NaCdIrH₆ (space group F4̄3m, no. 216) was studied in LDA, where its computed lowest direct bandgap equals 3.661 eV. Al₅As₃Sb₂ (space group Imm2, no. 44) (under biaxial strain of +1% in the (001) plane) was studied in LDA, where its computed lowest direct bandgap equals 0.727 eV. Within TPSSh, GaAlAs₂ (space group P2₁/m, no. 11) is found to have a computed lowest direct bandgap of 0.940 eV. RbNaPtF₆ (space group P312, no. 149) was studied in HSE06, where its computed lowest direct bandgap equals 5.198 eV. Ba₂BiSbO₆ (space group R3̄, no. 148) (fixed Sr₂BiSbO₆ cell) was studied in HISS, where its computed lowest direct bandgap equals 4.954 eV. NbNO (space group I4₁md, no. 109) was studied in MS0, where its computed lowest direct bandgap equals 1.802 eV. In experiments on NbNO (P21/c), the optical gap is 2.1 eV (at an unstated temperature, on a film). Within B3PW91, CdSiPBi (space group I2₁2₁2₁, no. 24) (remark: doubtful: the run may have ended in a false, metastable or unconverged electronic or spin state) is found to have a computed lowest direct bandgap of 0.146 eV. Na₂PtSe₂ (space group Cmc2₁, no. 36) (+2.4% axial strain in the [010] direction) was studied in PBEsol, where its computed lowest direct bandgap equals 1.360 eV. Ga₇AlAs₇Sb (space group R3m, no. 160) was studied in HSE06, where its computed lowest direct bandgap equals 0.535 eV. Within HSE06+D3(BJ), 1T-hafnium diselenide (space group P3̄m1, no. 164) (+0.5% axial strain in the [0001] direction) is found to have a computed lowest direct bandgap of 2.242 eV. As measured, unstrained HfSe2 (1T, P-3m1) has a smallest direct gap of 2.02 eV (reflectivity). Within M05-2X, MgHgSi₂As₄ (space group I4̄, no. 82) is found to have a computed lowest direct bandgap of 3.620 eV. Within SCAN+rVV10, TlCdRhCl₆ (space group P312, no. 149) (under biaxial strain of +0.5% in the (101̄0) plane) is found to have a computed lowest direct bandgap of 2.267 eV. Within CAM-B3LYP, AgHg₂ScSe₄ (space group I4̄2m, no. 121) (fixed AgHg₂AlSe₄ cell) is found to have a computed lowest direct bandgap of 4.046 eV. cesium tin fluoride (CsSnF₃) (space group R3c, no. 161) was studied in HSE06, where its computed lowest direct bandgap equals 4.967 eV. Within vdW-DF-cx, Sn₂GeSi₇ (space group Imm2, no. 44) (remark: doubtful: the gap is so narrow that the bands may be crossed or inverted) is found to have a computed lowest direct bandgap of 0.098 eV. AuAsO₂ (space group P2₁/m, no. 11) (under biaxial strain of -0.8% in the (001) plane) was studied in DD-RSH-CAM, where its computed lowest direct bandgap equals 3.166 eV. Within HSE06, Ca₅MgSSe₅ (space group Cm, no. 8) is found to have a computed lowest direct bandgap of 3.745 eV. strontium plumbate (SrPbO₃) (space group R3̄, no. 148) was studied in HISS+SOC, where its computed lowest direct bandgap equals 3.951 eV and its harmonic average of the effective mass of holes over crystal directions equals 2.997 m0. Experiment gives SrPbO3 (Pnma) a band gap of 1.76 eV (optical). Within GAM, In3AlP3Sb (space group Cm) (remark: doubtful: the gap is so narrow that the bands may be crossed or inverted) is found to have a computed lowest direct bandgap of 0.127 eV. Within HSE06, YGaN₂ (space group R3m, no. 160) (fixed ScGaN₂ cell) is found to have a computed lowest direct bandgap of 3.033 eV. Within HSE06, CsRb₂Au₃Br₆ (space group C2/m, no. 12) (fixed CsK₂Au₃Br₆ cell) is found to have a computed lowest direct bandgap of 4.580 eV. Within HSE06, AgSn₂Br₅ (space group C2/c, no. 15) is found to have a computed lowest direct bandgap of 3.303 eV. GaS (space group R-3m) (+2.25% shear strain between [11-20] and [0001]) was studied in HSE06+D3, where its computed lowest direct bandgap equals 2.681 eV, its E_strained − E_unstrained equals 0.224 meV per atom and its shear stress τ equals 0.134 GPa. In the lab, GaS (3-layer polytype, R-3m) shows a band gap of 2.55 eV (film, room-temperature photoluminescence). Within optB88-vdW+U, strontium titanium oxide (SrTiO₃) (space group R3̄, no. 148) (under biaxial strain of -1.5% in the (101̄0) plane) is found to have a computed lowest direct bandgap of 4.029 eV. Measurements on unstrained SrTiO3 (cubic perovskite, Pm-3m) find a smallest direct gap of 3.75 eV. barium aluminum tantalate (Ba₂AlTaO₆) (space group Fm3̄m, no. 225) (+0.5% axial strain in the [001] direction) was studied in CAM-B3LYP, where its computed lowest direct bandgap equals 8.308 eV. BeZn₃S₂Se₂ (space group Cmm2, no. 35) was studied in WC, where its computed lowest direct bandgap equals 2.005 eV. Within HSE12s, MgAl2O4 spinel (space group Fd-3m) (+1.6% uniaxial strain along [110], other dimensions held) is found to have a computed lowest direct bandgap of 7.366 eV. Within r2SCAN+rVV10, W₃Se₂Te₄ (space group P6̄m2, no. 187) (-2.4% axial strain in the [0001] direction) is found to have a computed lowest direct bandgap of 0.437 eV. AgZn₃InS₅ (space group P1, no. 1) (at 2 GPa) was studied in HSE06, where its computed lowest direct bandgap equals 2.534 eV. Within HSE06, WMo₂STe₃Se₂ (space group Cm, no. 8) is found to have a computed lowest direct bandgap of 1.717 eV. Within evGW0@r2SCAN, AgCuMgSnTe₄ (space group I4̄, no. 82) is found to have a computed lowest direct bandgap of 0.660 eV. GeZr₃O₈ (space group I4̄2m, no. 121) (fixed HfZr₃O₈ cell) was studied in r2SCANh, where its computed lowest direct bandgap equals 5.494 eV.